| crystal | symmetry | functional | result | measured |
|---|---|---|---|---|
| SrMg2 Laves phase | - | PET-OMAD-S (machine-learned potential) | shear modulus (Hill average) 12.63 GPa; Young's modulus (Hill average) 32.32 GPa; elastic constant C11 42.11 GPa; elastic constant C12 16.99 GPa; elastic constant C13 14.35 GPa; elastic constant C33 44.44 GPa | - |
| zincblende gallium antimonide | F-43m | DFT (PBEsol) | shear modulus (Hill average) 30.79 GPa; Young's modulus (Hill average) 77.07 GPa; elastic constant C11 80.89 GPa; elastic constant C12 37.12 GPa; elastic constant C44 38.70 GPa; Poisson's ratio (Hill average) 0.252 | shear modulus = 34 GPa (polycrystal, 298 K), Young's modulus = 76 GPa (sphalerite), C11 = 88.34 GPa (single crystal, 300 K), C12 = 40.33 GPa (cubic, single crystal, 298 K), C44 = 43.22 GPa (single crystal, 300 K), Poisson's ratio = 0.31 (zincblende) |
| ordered Sn0.5Si0.5C | P-4m2 | DFT (PBEsol) | shear modulus (Hill average) 122.2 GPa; Young's modulus (Hill average) 297.3 GPa; highest zone-centre vibration of the computed cell 711.4 cm⁻¹; energy of mixing from SiC and SnC in the F-43m structure 98.81 meV/atom; Poisson's ratio (Hill average) 0.216; longitudinal speed of sound in a polycrystal 7.832 km/s | - |
| rhombohedral KO3Nb | R3m | DFT (PBEsol) | shear modulus (Hill average) 48.76 GPa; Young's modulus (Hill average) 130.4 GPa; elastic constant C11 240.3 GPa; elastic constant C12 95.79 GPa; elastic constant C13 72.94 GPa | - |
| In3P2N | I-4m2 | DFT (PBEsol) | shear modulus (Hill average) 34.30 GPa; Young's modulus (Hill average) 90.28 GPa; elastic constant C11 139.6 GPa; elastic constant C12 44.14 GPa; elastic constant C13 66.57 GPa; elastic constant C33 103.9 GPa | - |
| Li2AgIn | F-43m | PET-OMAD-S (machine-learned potential) | shear modulus (Hill average) 18.77 GPa; Young's modulus (Hill average) 49.94 GPa; elastic constant C11 57.79 GPa; elastic constant C12 44.49 GPa; elastic constant C44 36.40 GPa; Poisson's ratio (Hill average) 0.330 | - |
| hexagonal chromium disilicide | - | DFT (PBEsol) | shear modulus (Hill average) 167.2 GPa; Young's modulus (Hill average) 396.9 GPa; elastic constant C11 434.5 GPa; elastic constant C12 73.65 GPa; elastic constant C13 111.9 GPa | shear modulus = 153.3 GPa (single crystal), Young's modulus = 354.6 GPa (single crystal), C11 = 372.2 GPa (single crystal), C12 = 45.3 GPa (single crystal), C13 = 82.6 GPa (single crystal) |
| antifluorite rubidium selenide | - | DFT (PBEsol) | shear modulus (Hill average) 7.06 GPa; Young's modulus (Hill average) 18.41 GPa; elastic constant C11 26.92 GPa; elastic constant C12 9.96 GPa; elastic constant C44 6.25 GPa | - |